Calculated properties

PBEsol gives HfTi3O8 (C222) (+4.5% biaxial strain in the (010) plane, other dimensions held) a mean in-plane stress, positive in tension of 17.26 GPa. PBEsol predicts that β-zinc pyrovanadate (C2/m, #12) (+2% equibiaxial strain in (010)) has a longest distance from Zn to its first shell of neighbours of 2.336 Å and a strain normal to the (010) plane of -2.432 %. r2SCAN predicts that a 2D sheet of Pb2Cd3SiCl18 (constrained to the Zn3Pb2SiCl18 lattice) has an electron affinity of 6.10 eV. PET-OMat-S (machine-learned potential) predicts that BaCoSO (Cmcm) has a volume of 20.2 Å³ per atom. PBEsol gives SnZnS2 (Pmm2, #25) a density of states within about 0.2 eV of the Fermi level of 0.211 states/eV per atom and a mean Fermi velocity of 6.888 10⁵ m/s. PBE predicts that ordered TiSi0.5Ge0.5 (P2/m, #10) (uniaxial [100] strain of -3.6%) (remark: doubtful) has a mean Fermi velocity of 3.469 10⁵ m/s. In the lab, Si3N4 (beta, P63/m) shows a highest zone-centre phonon of 1045 cm⁻¹ (ceramic, 300 K, micro-Raman). PBEsol gives willemite-II silicon nitride (remark: without LO-TO splitting) a top optical phonon of 921 cm⁻¹. HSE06@PBE predicts that InTlSeTe (Ima2, #46) (-1% equibiaxial strain in (010)) has a computed smallest direct gap of 0.679 eV. PBE predicts that a sheet of HfSe2 has a hole mass (harmonic mean over directions) of 0.182 m_e and a mean in-plane Young's modulus of the sheet of 66.22 N/m. PBE+D3(BJ) gives HfSSe (C2/m, #12) a shortest distance from Hf to its first shell of neighbours of 2.543 Å and a longest distance from Hf to its first shell of neighbours of 2.666 Å. As measured, Mg0.25Zn0.75O (alloy, P63mc) has a band gap of 3.83 eV (film, optical absorption). r2SCAN predicts that ordered Mg0.25Zn0.75O (Cm, #8) (-2.4% equibiaxial strain in (100)) has a computed band gap of 1.80 eV. PBE predicts that a sheet of C has a lattice constant a of 2.468 Å, a mean distance to the nearest neighbour of 1.425 Å and a height between the outermost atoms of 0.000 Å. PBEsol predicts that Ti3Ta5C4 (P3m1) (-3% biaxial strain in the (0001) plane) has a computed band gap of 0.00 eV. HSE06@PBE predicts that ordered W0.5Mo0.5S0.5Te1.5 (Pmc2_1, #26) (+3% equibiaxial strain in (001)) (remark: doubtful: the step to a band edge, which was taken from another method's bands, may not hold here) has a computed band gap of 0.78 eV. PBE predicts that Al6Mn6Ho (Immm, #71) has a volume of 14.5 Å³ per atom. When GeZrO4 (I41/a) is measured, the volume is 10.41 Å³/atom (diffraction). SevenNet-0 (machine-learned potential) gives GeZrO4 (P-4m2, #115) a volume of 11.1 Å³ per atom. r2SCAN predicts that ordered Ga0.5In0.5As0.5Sb0.5 (R3m, #160) (remark: doubtful: it includes the strain energy of another functional's geometry) has an energy of formation of -0.33 eV per atom. PBE gives a 2D sheet of GeSb2SeTe3 (ε = +2% along the shortest lattice translation, zero transverse strain) (remark: doubtful) an ionization potential of 5.81 eV. HSE06@PBE gives a 2D sheet of ordered GaTe0.5Se0.5 (uniaxial strain of +1% in the sheet plane, transverse to the shortest primitive vector) (remark: doubtful) an ionization potential of 5.88 eV. PBE gives TaHfC2 (P4/mmm, #123) (pressurized to 10 GPa) a volume of 11.4 Å³ per atom. Experiment gives unstrained NiKP3O9 (R3) a volume of 14.58 Å³/atom (diffraction). PBE predicts that NiKP3O9 (R3, #146) (-0.75% equibiaxial strain in (11-20)) has a volume of 15.0 Å³ per atom. r2SCAN gives YScN2 (R-3m, #166) a lattice constant a of 3.330 Å, a lattice constant c of 32.61 Å, a density of 5.149 g/cm³ and a mean distance to the nearest neighbour of 2.343 Å. PBE gives ordered Sn0.2Si0.8C (R3m, #160) a lattice constant a of 3.193 Å, a lattice constant c of 39.44 Å, a density of 4.164 g/cm³ and a mean distance to the nearest neighbour of 1.912 Å. PBEsol gives Cs2NaCoF6 (Fm-3m) (-1% uniaxial strain along [111]) (remark: doubtful: the average over energy may be far from the value at the Fermi level itself, and can even change the other way) a density of states within about 0.2 eV of the Fermi level of 0.748 states/eV per atom. PET-OMat-S+D3(BJ) (machine-learned potential) predicts that indium monosulfide (R3m, #160) has a bulk modulus of 29 GPa. SCAN gives SnMgS2 (P4mm, #99) a mean electron mass of 0.29 electron masses. PBEsol predicts that NbTiSr2O6 (P4/mmm, #123) (remark: without LO-TO splitting) has a top optical phonon of 674 cm⁻¹. vdW-DF-C09 predicts that α-titanium nitride bromide (Pmmn, #59) (uniaxial [001] strain of -4.5%) (remark: without LO-TO splitting) has a top optical phonon of 647 cm⁻¹. PET-MAD-S 1.6 (machine-learned potential) predicts that ordered Si0.5Ge0.125Sn0.375 (R3m, #160) has a bulk modulus of 60 GPa. r2SCAN predicts that Zr3SrBa2O9 (Cmmm, #65) (pressurized to 5 GPa) has a volume of 14.3 Å³ per atom. MACE-MPA-0 (machine-learned potential) gives Ca2ZrSnO6 (Pmm2) an energy of formation of -2.78 eV per atom. PBEsol predicts that a 2D sheet of TiHf2S3Se3 has an electron affinity of 5.53 eV.